[LDA+U] UPb2TeO8 [No. 14], (0 0 1)-oriented surface, 7.9 Å film: electron affinity = 3.58 eV
[r2SCAN meta-GGA] ZrSeTe [No. 186], free-standing 2D crystal, 3 layers: electron affinity = 4.96 eV
[r2SCAN+D3(BJ)-ATM] Hf2Zr3Se10 [No. 12], free-standing 2D crystal, 2 layers: electron affinity = 5.13 eV
[r2SCAN meta-GGA] MgCd3Te4 [Cm], (010) surface, 9.2 Å film: electron affinity = 3.49 eV
[HISS] Hg3ZnSe2Te2 [No. 160], (11-20)-oriented surface, 4.4 Å film: electron affinity = 3.57 eV
[AM05] BaMg2Bi2 [No. 139], (1 0 1)-oriented surface, 17.6 Å film: electron affinity = 3.47 eV
[v2-sregTM] GeS [No. 186], free-standing 2D crystal, 1 layer (remark: doubtful): electron affinity = 4.10 eV [experiment: GeS (Pnma): electron affinity = 4.11 eV (photoemission ionisation energy minus band gap)]
[r2SCAN meta-GGA] double perovskite Sr2InNbO6 [No. 14], (0 1 0)-oriented surface, 5.8 Å film: electron affinity = 1.72 eV